First-principles data

formula	symmetry	method	cell volume per atom [Å³ per atom]	experimental value
potassium monouranate (K₂UO₄)	Pbam	r²SCAN	17.4	K2UO4 (I4/mmm): volume = 17.62 Å³/atom (diffraction)
Sc2MgRu	Fm-3m	r²SCAN	18.7	-
Ni2TaTe3	P21/m	r2SCAN+rVV10	22.8	-
TbB₂C₂	P4/mbm	r²SCAN	10.3	volume = 10.29 Å³/atom (diffraction)
Ba₂Cs₂NH₃	R3̄m	r2SCAN+rVV10	26.1	-
Ga₅NiY₃	P6̄2m	r²SCAN	19.1	-
CuScLi₂Sb₂	P3m1	r²SCAN	18.8	-
Zr5CuSb3	P63/mcm	r²SCAN	20.8	-